DFT results

crystal & space group & system & theory & remark & volume [Å³ per atom] & experimental value \\
\hline
Ni₅PtCoFe & No. 25 & - & DFT-PBEsol & - & 11.2 & - \\
FeB & No. 62 & spins parallel & DFT-PBEsol & - & 7.7 & FeB (Pnma): volume = 8.23 Å³/atom (300 K, diffraction) \\
BiSeCl & No. 11 & - & MACE-MPA-0+D3(BJ) (machine-learned potential) & - & 29.7 & - \\
Nb₂V₂TaSi₁₀ & No. 139 & at 5 GPa & PET-OMat-S (machine-learned potential) & - & 13.7 & - \\
SbSO & I4/mmm & at 4 GPa & DFT-HSE06 & - & 16.5 & - \\
NaKRbSb & No. 164 & - & DFT (LDA) & - & 36.3 & - \\
ordered Sn₀.₅₆₂₅Si₀.₄₃₇₅ & No. 156 & - & DFT-r2SCAN & - & 28.1 & - \\
Cr₂Ti₃C₂N₃ & No. 107 & - & DFT-r2SCAN & doubtful & 9.5 & - \\
Au₂U & No. 191 & - & DFT (LDA) & not the ground state & 18.9 & volume = 20.31 Å³/atom (diffraction) \\
SnHf₃Se₇Te & No. 156 & - & rev-vdW-DF2 & - & 26.0 & - \\
Zn₂BeSe₂Te & No. 156 & - & DFT-PBEsol & - & 22.3 & - \\
Ba2Bi2O5 & Ima2 & -4.5% biaxial strain in the (001) plane & DFT-HSE06 & - & 18.7 & - \\
ZnAl₂Mg₂S₆ & No. 12 & - & DFT-r2SCAN & - & 17.7 & - \\
TaPt6Sn & P4/mmm & -3% biaxial strain in the (001) plane & OFR2 & - & 15.5 & - \\
Pt₄Mg₂B & No. 65 & at 6 GPa & DFT-HSE06 & - & 14.4 & - \\
OsCoBa₂O₆ & No. 139 & - & PET-OMat-S (machine-learned potential) & not the ground state & 13.6 & - \\
ordered Hf₀.₅Ti₀.₅Te₂ & No. 10 & - & r2SCAN+D3(BJ) & - & 28.9 & - \\
6H-SiC & - & started as P63mc (form 1) & DFT-r2SCAN & - & 10.3 & volume = 10.36 Å³/atom (6-layer polytype, diffraction) \\
CdKN₃O₆ & No. 146 & - & SevenNet-l3i5 (machine-learned potential) & - & 14.7 & volume = 13.80 Å³/atom (diffraction) \\
Mn4CoPd15 & P4/mmm & - & DFT-PBEsol & - & 14.2 & - \\
Co2NiSi2 & R3m & - & DFT-PBEsol & - & 10.5 & - \\
laitakarite (Bi4Se3) & R-3m & -1.2% uniaxial strain along [11-20] & vdW-DF3-opt2 & - & 30.4 & unstrained Bi4Se3 (R-3m): volume = 30.08 Å³/atom (diffraction) \\
NiMn₇ & No. 47 & +4.5% biaxial strain in the (001) plane & SevenNet-0 (machine-learned potential) & - & 10.9 & - \\
NiAg₉Ta₂ & No. 139 & I4/mmm order with 56% unlike pairs & EAM (force field) & - & 17.2 & - \\